scheelite DyVO4: calculated and measured properties

### Bulk modulus
| source | value | notes |
|---|---|---|
| r2SCAN | 162 GPa | calculated |
| measured | 153 GPa | powder, high-pressure XRD in boron nitride |

### Lattice constant c
| source | value | notes |
|---|---|---|
| PBEsol | 11.13 Å | calculated |
| measured | 11.269 Å | powder, X-ray diffraction |

### Lattice constant a
| source | value | notes |
|---|---|---|
| PBEsol | 5.01 Å | calculated |
| measured | 5.041 Å | powder, X-ray diffraction |

### Highest zone-center phonon (calculated without LO-TO splitting)
| source | value | notes |
|---|---|---|
| r2SCAN | 849 cm⁻¹ | calculated |
| measured | 825 cm⁻¹ | Raman |